C6H18O6OsP3S6 (C2/c): calculated and measured properties

Volume
- measured: 12.77 Å³/atom (298 K, diffraction)
- calculated, r2SCAN+rVV10: 11.86 Å³/atom